## rhombohedral RbPt<sub>2</sub>Se<sub>3</sub> in R-3m
r2SCAN+rVV10 results
calculated band-gap energy: 1.12 eV

## Na4GaGe in P4/nmm
DFT-r2SCAN results
calculated band-gap energy: 0.00 eV

## monoclinic ZnAl<sub>2</sub>SiP<sub>4</sub> in Pc
HSE06 with spin-orbit coupling results
calculated band-gap energy: 2.13 eV

## monoclinic KAu(SH)<sub>2</sub> in C2
an optimally tuned hybrid with spin-orbit coupling results
calculated band-gap energy: 5.48 eV

## Te2O5 in P21
DD-RSH-CAM with spin-orbit coupling results
calculated band-gap energy: 4.26 eV

## orthorhombic Sr<sub>2</sub>NbN<sub>3</sub> in Cmc2<sub>1</sub>
DFT-HSE06 results
calculated band-gap energy: 3.41 eV

## Zn2(Se2O4)(SeO3) in P1
r2SCAN+rVV10 results
calculated band-gap energy: 2.65 eV

## orthorhombic HfGeTe<sub>4</sub> in Cmc2<sub>1</sub>
G0W0 with spin-orbit coupling results
calculated band-gap energy: 0.74 eV
experimental value: band gap = 0.6 eV (UV-vis-NIR absorption)

## trigonal Li<sub>2</sub>SnF<sub>6</sub> in P-31m
DFT-HSE06 results
calculated band-gap energy: 7.88 eV

## tetragonal ScRh<sub>5</sub>P in P4/mmm
DFT-r2SCAN results
calculated band-gap energy: 0.00 eV

## orthorhombic Ba<sub>2</sub>Mg<sub>2</sub>GeN<sub>4</sub> in Ibam
DFT-HSE06 results
calculated band-gap energy: 2.90 eV

## hexagonal K<sub>3</sub>AsI in P-6m2, no spin
r2SCAN+rVV10 results
calculated band-gap energy: 0.00 eV

## SbBr3 in P63/mmc
HSE06+D3 results
calculated band-gap energy: 2.87 eV

## trigonal KAgSc<sub>2</sub>O<sub>4</sub> in P-3m1
DD-r2SCANH with spin-orbit coupling results
calculated band-gap energy: 5.07 eV

## β-B<sub>2</sub>O<sub>3</sub>
G0W0 with spin-orbit coupling results
calculated band-gap energy: 12.09 eV
experimental value: B2O3 (amorphous): optical gap = 7.2 eV (UV absorption edge)

## rhombohedral Li<sub>2</sub>TiWO<sub>6</sub> in R3
DFT-HSE06 results
calculated band-gap energy: 5.31 eV